Computed values

According to LC-ωPBE, NaLi2MoF6 (R-3, no. 148) (-1.5% uniaxial strain along [0001]) (remark: without LO-TO splitting) has a highest phonon wavenumber at q = 0 (without LO–TO splitting) of 538 cm^-1.

At the HSE level, BaSnF6 (Cmme, no. 67) (remark: without LO-TO splitting) shows a highest phonon wavenumber at q = 0 (without LO–TO splitting) of 555 cm^-1.

At the GGA-PBEsol level, Na2BrCl (Cmmm) (remark: without LO-TO splitting) shows a highest phonon wavenumber at q = 0 (without LO–TO splitting) of 206 cm^-1.

According to GGA-PBEsol, ZrRhSb (F-43m, no. 216) (remark: without LO-TO splitting) has a highest phonon wavenumber at q = 0 (without LO–TO splitting) of 212 cm^-1.

At the GGA-PBEsol level, Cu2HgCl2Br2 (C2) (remark: without LO-TO splitting) shows a highest phonon wavenumber at q = 0 (without LO–TO splitting) of 250 cm^-1.

According to rVV10, GeC2N2S2 (P-1, no. 2) (remark: without LO-TO splitting) has a highest phonon wavenumber at q = 0 (without LO–TO splitting) of 2038 cm^-1.

At the r²SCAN level, AuCu2 (Immm, no. 71) (remark: without LO-TO splitting) shows a highest phonon wavenumber at q = 0 (without LO–TO splitting) of 200 cm^-1.

According to PET-OMat-S (machine-learned potential), LuMg5Pd3Zn3 (Imm2) (remark: without LO-TO splitting) has a highest phonon wavenumber at q = 0 (without LO–TO splitting) of 258 cm^-1.

At the HSE level, HfTaNbIr (F-43m, no. 216) (remark: without LO-TO splitting) shows a highest phonon wavenumber at q = 0 (without LO–TO splitting) of 209 cm^-1.

At the PET-MAD-S 1.6 (machine-learned potential) level, RhCu2Al3 (P-3m1, no. 164) (remark: without LO-TO splitting) shows a highest phonon wavenumber at q = 0 (without LO–TO splitting) of 326 cm^-1.

Experimentally, CO (P213) at ambient pressure has a highest zone-centre phonon of 2139 cm⁻¹ (Raman scattering). According to LDA, α-CO (P213, no. 198) (at 1.5 GPa) (remark: without LO-TO splitting) has a highest phonon wavenumber at q = 0 (without LO–TO splitting) of 2212 cm^-1.

At the LDA level, Cs2AgAuTe2 (P-6m2) (remark: without LO-TO splitting) shows a highest phonon wavenumber at q = 0 (without LO–TO splitting) of 154 cm^-1.